Formula & Symmetry & Case & Theory & Remark & Result & observed \\
\hline
spinel ZnIn$_{2}$O$_{4}$ & - & - & GGA-PBE & doubtful & Hill-averaged Poisson ratio 0.313; speed of sound (longitudinal, polycrystalline) 5.742 km/s & - \\
barium strontium zirconium oxide BaSrZr$_{2}$O$_{6}$ & #225 & - & GGA-PBEsol & - & Hill-averaged Poisson ratio 0.254; speed of sound (longitudinal, polycrystalline) 7.088 km/s; transverse elastic wave velocity in the polycrystal 4.070 km/s; Debye temperature from elastic constants 553.7 K & - \\
calcium bismuth lead nitride Ca$_{6}$BiPbN$_{2}$ & #225 & - & GGA-PBEsol & - & Hill-averaged Poisson ratio 0.198; speed of sound (longitudinal, polycrystalline) 4.815 km/s; transverse elastic wave velocity in the polycrystal 2.955 km/s; Debye temperature from elastic constants 342.3 K & - \\
yttrium titanium oxide YTiO$_{3}$ & #221 & - & GGA-PBE & - & Hill-averaged Poisson ratio 0.362; speed of sound (longitudinal, polycrystalline) 7.121 km/s; transverse elastic wave velocity in the polycrystal 3.312 km/s; Debye temperature from elastic constants 488.9 K & - \\
rock-salt CdS & - & - & r²SCAN & - & Hill-averaged Poisson ratio 0.307; speed of sound (longitudinal, polycrystalline) 4.731 km/s; transverse elastic wave velocity in the polycrystal 2.495 km/s; Debye temperature from elastic constants 304.2 K & CdS (P63mc): Poisson's ratio = 0.364 (isotropic average of measured elastic constants), longitudinal speed of sound = 4.5 km/s (single crystal, 300 K, piezoelectrically active mode); CdS (hexagonal, P63mc): Debye temperature = 215 K; CdS (hexagonal, point group 6mm, P63mc): transverse speed of sound = 1800 m/s (single crystal, shear mode) \\
B32 LiGa & - & - & r²SCAN & - & Hill-averaged Poisson ratio 0.205; speed of sound (longitudinal, polycrystalline) 4.796 km/s; transverse elastic wave velocity in the polycrystal 2.921 km/s; Debye temperature from elastic constants 390.0 K & - \\
InSb & F-43m & on the lattice of GaSb & r²SCAN & - & Hill-averaged Poisson ratio 0.412; speed of sound (longitudinal, polycrystalline) 4.343 km/s; transverse elastic wave velocity in the polycrystal 1.676 km/s; Debye temperature from elastic constants 184.6 K & unstrained InSb (sphalerite, F-43m): Poisson's ratio = 0.27; unstrained InSb (zincblende, F-43m): Debye temperature = 203 K (300 K) \\
Si-I & - & - & PW91 & - & Hill-averaged Poisson ratio 0.214; Vickers hardness predicted by an empirical model 9.471 GPa; speed of sound (longitudinal, polycrystalline) 8.703 km/s; transverse elastic wave velocity in the polycrystal 5.247 km/s; Debye temperature from elastic constants 631.4 K & Poisson's ratio = 0.27 (298 K), Vickers hardness = 11.7 GPa (175 g load), longitudinal speed of sound = 8.43 km/s (approximate, anisotropic), transverse speed of sound = 5.84 km/s (approximate), Debye temperature = 645 K (compiled low-temperature limit) \\